Calculations on SrSn3Sb4 (Pm-3m) (wavelength: 633, thickness: 10) with PBE yield a chroma C* of 5, an integrated solar absorptance A<sub>sol</sub> of an optically flat surface of 19 %, a light transmittance τ<sub>v</sub> for a 10-nm-thick layer of 30 % and a photon-energy span of the hyperbolic band of 0.00 eV.
With r²SCAN, we obtain for RbCd(CO<sub>3</sub>)F (P-6) a V/N of 15.3 Å³ per atom. In experiments on RbCd(CO3)F (P-6c2), the volume is 15.23 Å³/atom (293 K, diffraction).
With r²SCAN, we obtain for InZrTe<sub>2</sub> (P-6m2) (remark: the magnetic order is undecided) a net magnetic moment μ of 0.22 μB/atom.
Calculations on Ba3FeN3 (P63/m) with r2SCAN+rVV10 yield a theoretical direct band gap of 0.39 eV.
Calculations on CaMg2P2 (P-3m1) with HSE06 yield a net magnetic moment μ of 0.00 μB/atom.
With derived from perturbation theory for the dielectric response (r2SCAN), we obtain for UV2O8 (Pnma) a maximum principal refractive index n<sub>max</sub> of 2.17 and a max. principal BEC of V of 5.87 e.
Calculations on LaNi<sub>2</sub>Si<sub>2</sub> (I4/mmm) with r²SCAN yield a net magnetic moment μ of 0.00 μB/atom.
With r2SCAN+rVV10, we obtain for K<sub>3</sub>AgTe<sub>2</sub> (Ibam) a net magnetic moment μ of 0.00 μB/atom.
With PBEsol, we obtain for Mg<sub>3</sub>Ir<sub>2</sub>H<sub>7</sub> (C2/m) a D<sub>calc</sub> of 7.28 g/cm^3 and a Fermi-level density of states of 0.22 per eV per atom.
Calculations on AgTaO3 (R-3c) with r²SCAN yield a bulk modulus of 182 GPa.
With r²SCAN, we obtain for NaZn<sub>2</sub>AlO<sub>4</sub> (I-42m) a theoretical band-gap energy of 2.68 eV.
With HSE06, we obtain for SrCa<sub>2</sub>Sc<sub>6</sub>O<sub>12</sub> (P-3) a theoretical direct band gap of 4.53 eV, a D<sub>calc</sub> of 4.12 g/cm^3 and a decomposition energy ΔE<sub>d</sub> (compound minus competing phases) of 29 meV/atom.
With G0W0 with spin-orbit coupling, we obtain for Tl<sub>2</sub>Se<sub>3</sub>Cl<sub>2</sub> (C2) a theoretical band-gap energy of 2.62 eV.
With r²SCAN, we obtain for Ca<sub>3</sub>In (Pm-3m) a D<sub>calc</sub> of 2.96 g/cm^3, a decomposition energy ΔE<sub>d</sub> (compound minus competing phases) of 106 meV/atom, a cohesive energy of 2.44 eV/atom and a Fermi-level density of states of 0.94 per eV per atom.
With PBE, we obtain for MgPt<sub>3</sub> (Pm-3m) a net magnetic moment μ of 0.00 μB/atom.
With HSE06, we obtain for BaPbF<sub>4</sub> (P4/mmm) a theoretical direct band gap of 6.39 eV.